Simulation summary

compound, space group, case, observed, theory, remark, result
KAg2PS4, "I-42m, No. 121", -, -, r²SCAN, doubtful, lowest optical phonon at the zone centre (negative if imaginary) 19.69 cm⁻¹
ordered Mg0.4Zn0.6S, "I-4m2, No. 119", -, -, r²SCAN, -, lowest optical phonon at the zone centre (negative if imaginary) 60.32 cm⁻¹; mean electronic relative permittivity 4.697; long-wavelength refractive index (mean over directions) 2.167; birefringence (extraordinary less ordinary index) -0.032
MgZr3C, "Pm-3m, No. 221", -, -, HISS+SOC, -, density of states within about 0.2 eV of the Fermi level 0.372 states/eV per atom
RbIn2TlSe4, P-6m2, -2% biaxial strain in the (10-10) plane, -, GGA-PBEsol, doubtful, static dielectric constant 20
PdGeSi, I4mm, -, -, LAK, -, density of states within about 0.2 eV of the Fermi level 0.376 states/eV per atom; mean Fermi velocity 9.088 10⁵ m/s
Ba3P2, "P-3m1, No. 164", -, -, BEEF-vdW, without LO-TO splitting, highest zone-center phonon 189 cm-1
spinel Hf3N4, -, -, "Hf3N4 (I-43d): band gap 1.8 eV (at an unstated temperature, by x-ray absorption and emission)", GW (G0W0 from r2SCAN), -, computed band gap 1.7 eV
CsRbZnTe, F-43m, -, -, r²SCAN, -, formation energy -0.6 eV/atom
Zr3MoPt2Si3, "Amm2, No. 38", -, -, r²SCAN, -, volume 17 Å³/atom
LaSnSbSe6, "P312, No. 149", -, -, MACE-MPA-0 (machine-learned potential), -, shear modulus (Hill average) 9.03 GPa; Young's modulus (Hill average) 25.47 GPa; elastic constant C11 63.88 GPa; elastic constant C12 47.15 GPa; elastic constant C13 37.61 GPa; elastic constant C33 56.18 GPa
S, "P3221, No. 154", +1.5% [0001] uniaxial strain, -, HSE06+D3, -, lowest optical phonon at the zone centre (negative if imaginary) 18.26 cm⁻¹
KBrCl2, "R-3m, No. 166", -, -, GGA-PBEsol, -, elastic Debye temperature 136.3 K
KF, Fm-3m, -1.6% biaxial strain in the (111) plane, -, GGA-PBEsol, -, "energy relative to the unstrained cell 2.035 meV/atom; mean in-plane stress, positive in tension -0.883 GPa"
Ta2Ru, I4/mmm, -, -, rMS-RPBEl, -, density of states within about 0.2 eV of the Fermi level 0.886 states/eV per atom; mean Fermi velocity 3.859 10⁵ m/s
BaS3, "Aea2, No. 41", "under uniaxial strain of +2.4% in the [010] direction, other dimensions fixed", -, r²SCAN, without LO-TO splitting, highest zone-center phonon 475 cm-1
Cs4Na2Li2TeSe3, Fmm2, at 4.5 GPa, -, GGA-PBEsol, without LO-TO splitting, highest zone-center phonon 340 cm-1